DFT results

* Hf3Ba2O8 (C2/m): DFT-r2SCAN (remark: doubtful) hole mass (harmonic mean over directions) 2.799 m_e
* Pb2SrTe3 (P-3m1), (11-20) slab, film thickness 6.9 Å: sX-LDA ionization energy 4.54 eV
* AlV4B5 (Amm2): DFT-r2SCAN (remark: doubtful: the cell and its end members may not have kept one structure) energy of mixing from V2B3 and V2Al3 in the Cmcm structure 87.04 meV/atom
* thortveitite-type calcium pyroarsenate, (110) slab, film thickness 5.5 Å: DFT-PBEsol (remark: doubtful: the cells may differ in a second way, such as a distortion that only some of them made, so their differences needn't come from the stated change) electron affinity 3.18 eV
* LiAgMoO4 (I-4): PET-MAD-S 1.6 (machine-learned potential) lowest optical phonon at the zone centre (negative if imaginary) 66.74 cm⁻¹
* L12 Pt3V, (311) slab, film thickness 4.7 Å: DFT-PBEsol surface energy 2.24 J/m2
* Y2Ge (P31m), Pb_Ge (site 2 of 2), 1 of 9 replaced: DFT-PBEsol density of states within about 0.4 eV of the Fermi level 1.250 states/eV per atom
* FeSeO4 (iron(II) selenate) (Pmn2_1): DFT-r2SCAN (remark: not the ground state) largest spin moment on one atom 3.549 μB
* CuEuSb (P6_3/mmc): DFT-r2SCAN density of states within about 0.4 eV of the Fermi level 2.074 states/eV per atom, spin polarisation near the Fermi level 97.66 %, largest spin moment on one atom 6.925 μB
* Zr10FeSb5 (C2), Hf substituting for Zr (6-fold site), 1 in 20: SevenNet-l3i5 (machine-learned potential) substitution energy 0.26 eV
* Ag3In (Pmmn): DFT-PBEsol volume 17.7 Å³/atom; vs measured: Ag3In (Pm-3m): volume = 17.79 Å³/atom (diffraction)
* In2AlSb3 (Pmmn), (100) surface, 10.0 Å film: DFT-HSE06 (remark: doubtful: it includes the strain energy of another functional's geometry) surface energy 0.33 J/m2
* BiSnIn3 (P-1), Pb_Sn, 1 of 6 replaced: vdW-DF2 density of states within about 0.4 eV of the Fermi level 0.443 states/eV per atom
* PdRh8 (I4/mmm), (100) slab, film thickness 8.0 Å: DFT-r2SCAN density of states within about 0.2 eV of the Fermi level 1.605 states/eV per atom
* PdMgSrSi2 (I-4m2), (100) slab, film thickness 6.3 Å: DFT-HSE06 calculated band gap 0.00 eV
* CoIrAl6 (Cm): DFT-r2SCAN density of states within about 0.4 eV of the Fermi level 0.456 states/eV per atom, spin polarisation near the Fermi level -16.94 %, largest spin moment on one atom 1.552 μB
* PdK2F3Cl (Amm2): DFT-HSE06 lattice constant a 3.658 Å, lattice constant b 9.722 Å, lattice constant c 8.181 Å
* VTlCs2Se4 (I-42m), (100) slab, film thickness 12.7 Å: DFT (LDA) (remark: doubtful: it includes the strain energy of another functional's geometry) surface energy 0.23 J/m2
* BaPbI (R-3m): SevenNet-l3i5+D3(BJ) (machine-learned potential) shear modulus (Hill average) 3.21 GPa, Young's modulus (Hill average) 8.91 GPa, elastic constant C11 21.34 GPa, elastic constant C12 16.03 GPa, elastic constant C13 9.50 GPa, elastic constant C33 12.86 GPa
* Al2PSb (R3m): DFT-HSE06 calculated smallest direct gap 1.232 eV
* Y2CuO4 (Cmce), (110) surface, 12.3 Å film: DFT-r2SCAN surface energy 1.69 J/m2
* ZnTi6Te2 (P-62m): DFT-r2SCAN volume 17.9 Å³/atom
* RaFAt (P4/nmm), O substituting for F, 1 in 8: DFT-HSE06 substitution energy 3.97 eV
* TlPdGd (P-62m), (10-10) slab, film thickness 20.0 Å: HISS (remark: doubtful: it includes the strain energy of another functional's geometry) surface energy 1.25 J/m2